First-principles data

Formula  Space group  System  Functional  Calculated smallest direct gap [eV]  lab value
SnSiO4  Cmmm  at 4 GPa  GW (G₀W₀@PBE)  4.006  -
wurtzite AlAs  P63mc  -  PBEsol0  3.135  AlAs (zinc blende, F-43m): smallest direct gap = 3.03 eV (300 K)
Pb2ZrSnO6  Pmm2  +0.75% uniaxial strain along [100]  HSE06@PBE  3.902  -
AlGaO3  R-3  (0001)-plane biaxial strain: +0.75%  HSE06@PBE  5.356  AlGaO3 (alloy, R-3c): band gap = 6.45 eV (film, XPS energy-loss onset)